First-principles data

ordered Sn0.25Ge0.75Se2 in C2, monoclinic / SevenNet-l3i5+D3(BJ) (machine-learned potential) (remark: doubtful: it relaxed to a cell whose proportions differ from the given one's by over 8%) / formation energy -0.25 eV/atom
Nb2MoSi in P42/mmc, tetragonal / PET-OMat-S (machine-learned potential) / elastic constant C44 81.80 GPa / highest zone-centre vibration of the computed cell 300.2 cm⁻¹ / Poisson's ratio (Hill average) 0.291 / longitudinal speed of sound in a polycrystal 6.373 km/s / transverse speed of sound in a polycrystal 3.458 km/s / elastic Debye temperature 454.8 K
Y5N(11-20) slab in R-3m, rhombohedral, 3.5 Å thick film / r²SCAN+SOC (remark: doubtful: it includes the strain energy of another functional's geometry) / surface energy 1.13 J/m2
alpha′-Ag3In, rhodium-for-silver substitution, sublattice concentration 1/24 / HSE06 / substitution energy -0.35 eV
In4Ga2P5As in Cm, monoclinic, sulfur-for-phosphorus substitution (site 2 of 5), sublattice concentration 1/15 / PET-MAD-S 1.6 (machine-learned potential) / substitution energy -0.50 eV
Al6C3N2 in R-3m, rhombohedral, molybdenum-for-aluminum substitution (next to 3 C), sublattice concentration 1/18 / r2SCAN (remark: doubtful: the moment doesn't fit the electron count, so bands are partly filled on this k-mesh) / net spin moment of the cell 1.96 μB / largest spin moment on one atom 1.251 μB
K2S2O5(010) slab in P21/m, monoclinic, 6.1 Å thick film / vdW-DF2 / electron affinity 2.75 eV
Ba2CN2Br2 in C2/m / LDA (remark: doubtful: it includes the strain energy of another functional's geometry) / formation energy -1.66 eV/atom
1T-PtS2 / r²SCAN+D3(BJ) / volume 18.5 Å³/atom; vs observed: volume 18.26 Å³/atom (diffraction)
Sr2Au7Zn in P-4m2, neutral Au vacancy (site 2 of 5), 30-atom cell, from the pure elements / HSE06 (remark: doubtful: it includes the strain energy of another functional's geometry) / formation energy 0.60 eV
Sb2OS2 in Cmc21, (100) surface, 5.8 Å film / HSE06 (remark: doubtful: the cells may differ in a second way, such as a distortion that only some of them made, so their differences needn't come from the stated change) / ionization energy 5.62 eV
SnS in I4/m, tetragonal / HISS / calculated band gap 1.92 eV; vs observed: SnS (orthorhombic, Pnma): band gap 1.08 eV (single crystal, 300 K, indirect, optical absorption)
Ra2AuO3 in Immm, (001) surface, 13.4 Å film / r2SCAN / density of states within about 0.2 eV of the Fermi level 0.068 states/eV per atom
SrYCuSTe2 in Cmcm, orthorhombic / vdW-DF3-opt2 (remark: doubtful: it includes the strain energy of another functional's geometry) / formation energy -1.43 eV/atom
Ta10Ga6C in P-31m, trigonal, neutral tantalum vacancy (site 2 of 3), 34-atom supercell, elemental reference states / SevenNet-0 (machine-learned potential) / formation energy 0.39 eV
Ni4InSn6(100) slab in I-42m, tetragonal, 10.1 Å thick film / r2SCAN / calculated band gap 0.00 eV